Formula, Symmetry, Method, Remark, Result, experiment
ThWO4(TeO3), P21/c, HSE, -, "theoretical smallest direct band-gap energy E_g,dir 4.57 eV; theoretical E_g (with SOC) 4.52 eV; theoretical minimum direct band gap with spin-orbit coupling 4.52 eV", -
α-sodium thioantimonate, -, HSE, -, "theoretical smallest direct band-gap energy E_g,dir 3.12 eV; theoretical E_g (with SOC) 3.11 eV; theoretical minimum direct band gap with spin-orbit coupling 3.11 eV", -
Rb6Mn3Cl14, P3, HSE, -, "theoretical smallest direct band-gap energy E_g,dir 1.25 eV", -
Tl2SrMgF6, C2/m, HSE, -, "theoretical smallest direct band-gap energy E_g,dir 5.46 eV; theoretical E_g (with SOC) 5.23 eV; theoretical minimum direct band gap with spin-orbit coupling 5.24 eV", -
K4Sr2SiP4, Cc, HSE, -, "theoretical smallest direct band-gap energy E_g,dir 1.50 eV; theoretical E_g (with SOC) 1.50 eV", -
RaSnO3, Pm-3m, HSE, -, "theoretical smallest direct band-gap energy E_g,dir 2.23 eV; theoretical E_g (with SOC) 2.01 eV; theoretical minimum direct band gap with spin-orbit coupling 2.01 eV", -
Cs(H2SeO3)(HSeO3), P1, HSE, -, "theoretical smallest direct band-gap energy E_g,dir 5.72 eV; theoretical E_g (with SOC) 5.71 eV", "Cs(H2SeO3)(HSeO3) (P-1): optical gap 4.77 eV (single crystal, 293 K, optical absorption edge)"
Cs2La10Co2I17, C2/m, HSE, -, "theoretical smallest direct band-gap energy E_g,dir 0.50 eV; theoretical E_g (with SOC) 0.39 eV", -
sodium tetrathiovanadate, P-421c, HSE, -, "theoretical smallest direct band-gap energy E_g,dir 2.54 eV; theoretical E_g (with SOC) 2.46 eV", "optical gap 2.1 eV (roughly, at an unstated temperature, by diffuse reflectance, on a powder)"
Tb(CH3ON)2(HCO2)3, C2, HSE, 4f levels left out, "theoretical smallest direct band-gap energy E_g,dir 6.51 eV", -
ordered Sn0.5Ge0.5Te, R3m, GW (G₀W₀@HSE06), -, "theoretical smallest direct band-gap energy E_g,dir 1.35 eV; QP renormalization factor Z_VBM 0.78; spectral weight of the quasiparticle peak at the CBM 0.79", -
SrCaPb2Cl8, P2/m, HSE, -, "theoretical smallest direct band-gap energy E_g,dir 4.50 eV; theoretical E_g (with SOC) 3.90 eV; theoretical minimum direct band gap with spin-orbit coupling 3.90 eV", -
BaYMnO4, Pnma, HSE, -, "theoretical smallest direct band-gap energy E_g,dir 1.99 eV", -
Rb2NaU2O7, Cmcm, HSE, -, "theoretical smallest direct band-gap energy E_g,dir 2.79 eV", -
ordered MgTe0.5S0.5, P3m1, GW (G₀W₀@r2SCAN), -, "theoretical smallest direct band-gap energy E_g,dir 3.33 eV; QP renormalization factor Z_VBM 0.80; spectral weight of the quasiparticle peak at the CBM 0.82; theoretical E_g (with SOC) 3.06 eV; theoretical minimum direct band gap with spin-orbit coupling 3.06 eV", -
C2H4N3O4PZn, Pca21, HSE, -, "theoretical smallest direct band-gap energy E_g,dir 6.83 eV; theoretical E_g (with SOC) 6.83 eV", -
Cs3IF2, Immm, HSE, -, "theoretical smallest direct band-gap energy E_g,dir 5.27 eV; theoretical E_g (with SOC) 4.98 eV; theoretical minimum direct band gap with spin-orbit coupling 4.98 eV", -
Rb2LiScBr6, Fm-3m, r2SCAN+rVV10, -, "theoretical smallest direct band-gap energy E_g,dir 3.38 eV", -
InPaGe2O8, I-4m2, r²SCAN, -, "theoretical smallest direct band-gap energy E_g,dir 3.64 eV; theoretical E_g (with SOC) 3.31 eV", -
Al4C2SeS, I-4, GW (G₀W₀@r2SCAN), -, "theoretical smallest direct band-gap energy E_g,dir 2.72 eV; QP renormalization factor Z_VBM 0.78; spectral weight of the quasiparticle peak at the CBM 0.82; theoretical E_g (with SOC) 2.69 eV; theoretical minimum direct band gap with spin-orbit coupling 2.69 eV", -
Ca10Al6Ge9, R-3m, r²SCAN, -, "theoretical smallest direct band-gap energy E_g,dir 0.19 eV", -
C10H13O11Pr, P-1, HSE, 4f levels left out, "theoretical smallest direct band-gap energy E_g,dir 4.32 eV", -
TlCrCl3, Pnma, HSE, -, "theoretical smallest direct band-gap energy E_g,dir 2.69 eV; theoretical E_g (with SOC) 2.65 eV", -
ordered TlTe0.5S1.5, Pnma, HSE, -, "theoretical smallest direct band-gap energy E_g,dir 1.90 eV; theoretical E_g (with SOC) 1.60 eV; theoretical minimum direct band gap with spin-orbit coupling 1.70 eV", smallest direct gap 1.61 eV (UV/Vis/NIR absorption)